We ran GGA-PBEsol on SiSn (space group P6_3mc) (at 2 GPa) and found that its lattice constant a is 4.195 Å, its lattice constant c is 20.58 Å, its density is 4.663 g/cm³, its mean distance to the nearest neighbour is 2.567 Å, its shortest distance from Si to its first shell of neighbours is 2.566 Å and its longest distance from Si to its first shell of neighbours is 2.584 Å.
We ran MACE-MPA-0 (machine-learned potential) on MgSiO3 (space group Pbcn) and found that its volume is 11 Å³/atom. In the lab, it shows a volume of 10.76 Å³/atom (298 K, diffraction).
When beta-Si3N4 (space group P63/m) (started as P63/m) is calculated with BLYP, the bulk modulus is 220 GPa. As measured, Si3N4 (P63/m) has a bulk modulus of 270 GPa (equation of state).
When NiAs-type TiS (+3% uniaxial strain along [11-20]) is calculated with vdW-DF-C09 (remark: without LO-TO splitting), the highest zone-center phonon is 355 cm-1.
We ran GGA-PBE on In2YAlN4 (space group P3m1) (+1.5% biaxial strain in the (0001) plane) and found that its lattice constant a is 3.580 Å, its lattice constant c is 11.15 Å, its density is 5.384 g/cm³, its mean distance to the nearest neighbour is 2.095 Å, its shortest distance from In to its first shell of neighbours is 2.177 Å and its longest distance from In to its first shell of neighbours is 2.217 Å.
When AuO2 (space group Cmcm) (+1.5% biaxial strain in the (001) plane) is calculated with PBE+D3(BJ) (remark: doubtful), the lattice constant a is 3.129 Å, the lattice constant b is 10.76 Å, the lattice constant c is 4.943 Å, the mean distance to the nearest neighbour is 2.028 Å, the shortest distance from Au to its first shell of neighbours is 2.027 Å and the longest distance from Au to its first shell of neighbours is 2.031 Å.
When BeNi2O4 (space group Fd-3m) is calculated with PBE+U, the largest spin moment on one atom is 1.440 μB.
When MgPbS2 (space group P-4m2) is calculated with DFT-LDA, the volume is 27 Å³/atom.
We ran vdW-DF-cx on MgZnSe2 (space group P3m1) (-0.8% biaxial strain in the (0001) plane) (remark: without LO-TO splitting) and found that its highest zone-center phonon is 299 cm-1.
When α-cristobalite GeO2 (space group P41212) (+2.4% biaxial strain in the (001) plane) is calculated with PET-OMat-S (machine-learned potential), the volume is 16 Å³/atom. In the lab, unstrained GeO2 (P42/mnm) shows a volume of 9.21 Å³/atom (diffraction).
We ran GGA-PBE on Al2PAs (space group R3m) and found that its volume is 22 Å³/atom.
When PdPtGe2 (space group P4mm) is calculated with MACE-MPA-0 (machine-learned potential), the volume is 16 Å³/atom.